Computed values

Within PBE, NbNiGe2Si2 (F222) is found to have a computed band gap of 0.00 eV. Al1 Ga2 N1 P2 (P3m1) was studied in PBEsol, where its computed band gap equals 0.00 eV. Within r2SCAN+rVV10, CsLaBi2O7 (P4/mmm) (on the lattice of CsLaNb2O7) is found to have a computed band gap of 0.00 eV. Within HSE06, Ge1 Si7 (Pmm2) (+3% shear strain between [100] and [010]) is found to have a computed band gap of 0.93 eV. Within optB88-vdW, SnCdSSe (Pm) (+3% biaxial strain in the (001) plane) (remark: doubtful: so small a gap may close between the k-points) is found to have a computed band gap of 0.03 eV. Within rev-vdW-DF2, Hf1 N3 Ti1 Zr1 (Imm2) (+1.5% biaxial strain in the (001) plane) is found to have a computed band gap of 0.00 eV. Within HSE06@PBE, MgZnO2 (R3m) is found to have a computed band gap of 3.35 eV. In the lab, Mg0.5Zn0.5O (alloy) shows a band gap of 4.5 eV (film). 4H-silicon carbide (P6₃mc) (+1% biaxial strain in the (10-10) plane) was studied in GW (G0W0@PBEsol), where its computed band gap equals 2.96 eV. Experiment gives unstrained SiC (4H, P63mc) a band gap of 3.3 eV (indirect). Within PBEsol, In1 N6 Sc5 (Cmmm) (-1% biaxial strain in the (001) plane) is found to have a computed band gap of 0.24 eV. hexagonal vanadium diboride (+1.6% uniaxial strain along [1-100]) was studied in PBEsol, where its computed band gap equals 0.00 eV. Experiment gives unstrained VB2 (P6/mmm) a band gap of 0 eV (a metal, no gap). Within HSE06, As1 In2 P1 (P4̄m2) (+2% uniaxial strain along [001]) is found to have a computed band gap of 0.56 eV. Bi1 Ga2 N3 (P3m1) (on the lattice of InGa2N3) was studied in HSE03 (remark: doubtful: the step to a band edge, which was taken from another method's bands, may not hold here), where its computed band gap equals 0.25 eV.